{"compound": "Cs2K2Se", "space_group": "R-3m, no. 166", "method": "r²SCAN", "density [g/cm³]": 2.29, "energy above competing phases [meV/atom]": 73, "cohesive energy [eV/atom]": 1.84, "states at Fermi level [per eV per atom]": 0.35}
{"compound": "FeMoO3", "space_group": "R3c, no. 161", "method": "r2SCAN+U", "theoretical least direct gap [eV]": 1.73, "theoretical band gap with spin-orbit coupling [eV]": 1.68}
{"compound": "SrPbTiSnS6", "space_group": "P21/m, no. 11", "method": "HSE", "theoretical least direct gap [eV]": 1.33}
{"compound": "Rh4ZnAl3", "space_group": "Im-3m, no. 229", "system": "spin-orbit: if heavy", "method": "r²SCAN", "phonon-limited resistivity at 300 K along the best direction in r2SCAN, with any correction for spin-orbit coupling [μΩ cm]": 3.78, "ratio of the highest to the lowest resistivity by direction in r2SCAN, with any correction for spin-orbit coupling": 1.00, "phonon-limited resistivity at 77 K by Ziman's formula in r2SCAN, with any correction for spin-orbit coupling [μΩ cm]": 0.44, "rise of the phonon-limited resistivity with temperature at 300 K in r2SCAN, with any correction for spin-orbit coupling [% per K]": 0.388, "Drude lifetime of the electrons at 300 K in r2SCAN, with any correction for spin-orbit coupling [fs]": 57.2, "plasma energy in r2SCAN, with any correction for spin-orbit coupling [eV]": 4.76}
{"compound": "V3O4", "space_group": "I4132", "system": "double counting: following, bands: r2scan, kelvin: 600", "method": "r2SCAN+DMFT at 600 K", "resistivity's change with a tenth of the assumed scattering rate [%]": 5, "paramagnet's power factor at 600 K by DMFT [μW/(cm K²)]": 2.2, "paramagnet's electronic thermal conductivity at 600 K by DMFT [W/(m K)]": 2.9}
{"compound": "Cu2HfSe3", "space_group": "C2/m, no. 12", "system": "(20-1)-oriented surface", "method": "r²SCAN", "ionization potential [eV]": 5.1}
{"compound": "ZrCo3Ge2", "space_group": "C2/m, no. 12", "method": "r²SCAN", "net moment [μB per atom]": 0.0}
{"compound": "MgSc2O4", "space_group": "Fd-3m, no. 227", "system": "temperature: 300", "method": "r²SCAN", "lattice thermal conductivity in its best direction at 300 K by the Boltzmann equation in r2SCAN [W/(m K)]": 23.03, "mean lattice thermal conductivity with one isotope of each element at 300 K by the Boltzmann equation in r2SCAN [W/(m K)]": 23.31, "share of the heat-carrying phonons' scattering that is by four-phonon collisions at 300 K by the Boltzmann equation in r2SCAN [%]": 3.3, "free path beyond which half of the heat is carried at 300 K by the Boltzmann equation in r2SCAN [nm]": 114.2, "lattice thermal conductivity along a at 300 K by the Boltzmann equation in r2SCAN [W/(m K)]": 23.03, "lattice thermal conductivity along b at 300 K by the Boltzmann equation in r2SCAN [W/(m K)]": 23.03}
{"compound": "Zn2SnSeSCl4", "space_group": "Pmm2, no. 25", "method": "r2SCAN+rVV10 with independent particles and HSE06's gap", "spread of the onset of absorption between polarisations [eV]": 1.54, "electronic permittivity by independent particles": 4.16, "limiting solar efficiency of a film 500 nm thick [%]": 8.9, "absorption coefficient at 589 nm [per μm]": 0.00}
{"compound": "low-pressure Mg3BN3", "method": "HSE", "volume [Å³ per atom]": 12, "measured": "volume 12.46 Å³/atom (diffraction)"}
{"compound": "Tc6NiSn", "space_group": "P-6m2, no. 187", "method": "GGA-PBEsol", "bulk modulus [GPa]": 276}
{"compound": "MgGa2GeSb4", "space_group": "I-4, no. 82", "method": "r²SCAN", "volume [Å³ per atom]": 30}
{"compound": "CuRhSe4", "space_group": "P21/c, no. 14", "system": "spin-orbit: if heavy", "method": "r2SCAN with the coupling to phonons", "Sommerfeld coefficient γ in r2SCAN, with any correction for spin-orbit coupling [mJ/(mol K²)]": 6.87}
{"compound": "ScNbC2", "space_group": "P63/mmc, no. 194", "method": "r²SCAN", "volume [Å³ per atom]": 12}
{"compound": "ZnSiSb2", "space_group": "I-42d, no. 122", "system": "temperature: 600, bands: hse06, carriers: electrons, doping: 19", "method": "strained cells' levels (r2SCAN, without spin-orbit coupling)", "electrons' deformation potential [eV]": 3.5}
{"compound": "CsAcS2", "space_group": "R-3m, no. 166", "method": "r2SCAN+rVV10", "shear modulus [GPa]": 21, "Young's modulus [GPa]": 53}